Calculated properties

Within r²SCAN+rVV10, Na2AgRe3O12 in C2/c is found to have a volume per atom of 13 Å³ per atom. tetragonal Li2BaTiTe4 in I-42m was studied in r²SCAN, where its volume per atom equals 33 Å³ per atom. ScBe2Ge2 in P-3m1 was studied in r²SCAN, where its volume per atom equals 16 Å³ per atom. Within r²SCAN, Li2AlSi2 in I41/amd is found to have a volume per atom of 16 Å³ per atom. Within r²SCAN, rhombohedral AlWO3F3 in R3 is found to have a volume per atom of 13 Å³ per atom. orthorhombic WNiSi in Cmcm was studied in r²SCAN, where its volume per atom equals 12 Å³ per atom. Within r²SCAN+rVV10, triclinic iodine(III) chloride in P-1 is found to have a volume per atom of 30 Å³ per atom. In the lab, it shows a volume of 29.24 Å³/atom (123 K, diffraction). Within r²SCAN, TaPdAu in Pmmm is found to have a volume per atom of 16 Å³ per atom.